Computed values

When NiSr2Zn7 (P-4m2, no. 115) is calculated with DFT (r2SCAN), the volume is 19.4 Å3/atom.
We ran r2SCAN+rVV10 on CH6LiN5O5 (P21/c) and found that its volume is 9.5 Å3/atom. In the lab, CH6LiN5O5 (P21/c) shows a volume of 10.04 Å³/atom (200 K, diffraction).
When RbSiH5 (Ima2) is calculated with DFT (r2SCAN), the volume is 13.5 Å3/atom.
When Al8Cr4Tm (I4/mmm, no. 139) is calculated with DFT (r2SCAN), the volume is 16.1 Å3/atom.
We ran DFT (r2SCAN) on AgSbSe2 (R-3m) and found that its volume is 23.9 Å3/atom.
We ran r2SCAN+U+rVV10 on Br6SnTl2V (P2_1/c, no. 14) and found that its volume is 30.9 Å3/atom.
When Al3NiZr2 (P6_3/mmc, no. 194) is calculated with DFT (r2SCAN), the volume is 16.6 Å3/atom.
We ran DFT (r2SCAN) on IrLa2Mg4Pt (Amm2, no. 38) and found that its volume is 23.2 Å3/atom.
We ran DFT (r2SCAN) on LaPdPtSi2 (P4/nmm, no. 129) and found that its volume is 18.3 Å3/atom.
We ran DFT (r2SCAN) on Fe2MnNi9 (P4/mmm, no. 123) and found that its volume is 11.0 Å3/atom.
When LaCu2AlSi (P4/nmm) is calculated with DFT (r2SCAN), the volume is 17.8 Å3/atom.
We ran r2SCAN+rVV10 on Ag6AuTe4 (Cm, no. 8) and found that its volume is 23.5 Å3/atom.
When Cs2F7Ti (C2/c, no. 15) is calculated with DFT (r2SCAN), the volume is 18.3 Å3/atom.
When La5Se2Sn2 (Cmce, no. 64) is calculated with r2SCAN+rVV10, the volume is 30.0 Å3/atom.
We ran DFT (r2SCAN) on GaInZr2 (P4/mmm, no. 123) and found that its volume is 20.3 Å3/atom.
When Cl7KNa2Sn2 (Imm2, no. 44) is calculated with r2SCAN+rVV10, the volume is 29.3 Å3/atom.